[r2SCAN+rVV10] wolframite-type manganese(II) molybdate: volume = 11.0 A^3/atom; vs measured: MnMoO4 (C2/m): volume 14.23 Å³/atom (diffraction)